First-principles data

zinc-blende AlP (space group F-43m) by GW (G0W0 from PBEsol) → calculated minimum direct band gap 4.107 eV [experimental value: smallest direct gap = 3.62 eV (zincblende, 298 K)]
Li (space group No. 225) by DFT (PBEsol) → single-crystal elastic constant C44 11.42 GPa, VRH Poisson's ratio 0.318 [experimental value: Li (phase not stated): Poisson's ratio = 0.359 (83 K)]
NaLi$_2$As (space group No. 225) by DFT (r2SCAN) → bulk modulus B$_0$ 37 GPa
cubic CsO$_4$Cl (space group No. 216) by DFT (PBE) → E$_f$ -0.6 eV/atom [experimental value: CsO4Cl (Pnma): formation enthalpy = -443.1 kJ/mol (298.15 K, evaluated thermochemical table)]
B20 CoSi (space group P213) by PET-OMAD-S (machine-learned potential) → G$_H$ 120.0 GPa, Young's modulus (Voigt–Reuss–Hill average) 305.9 GPa, single-crystal elastic constant C11 380.4 GPa, single-crystal elastic constant C12 148.9 GPa, single-crystal elastic constant C44 122.9 GPa, VRH Poisson's ratio 0.275 [experimental value: C11 = 354.3 GPa (single crystal, 6.5 K, sound velocities), C12 = 131.3 GPa (single crystal, 300 K), C44 = 118.5 GPa (single crystal, 6.5 K, sound velocities)]
B1 KCl, at 2 GPa by PBE0@PBE → calculated minimum direct band gap 7.662 eV [experimental value: KCl (Fm-3m) at ambient pressure: band gap = 8.7 eV]
NbCu (space group P63/mmc) by DFT (r2SCAN) → density ρ 7.960 g cm⁻³, ⟨d$_{NN}$⟩ 2.469 Å, cell parameter a 4.011 Å, lattice constant c 4.684 Å, mean Nb-site bond distance (CN = 6) 2.595 Å
Mg$_4$H$_5$F$_3$ (space group No. 44) by DFT (PBEsol) → directionally averaged hole effective mass (harmonic mean) 1.243 m₀, G$_H$ 38.15 GPa, Young's modulus (Voigt–Reuss–Hill average) 95.96 GPa, maximum phonon frequency at Γ (simulation cell) 1446 cm-1, mixing energy relative to MgF$_2$ and MgH$_2$ in the P42/mnm structure 23.56 meV/atom, VRH Poisson's ratio 0.258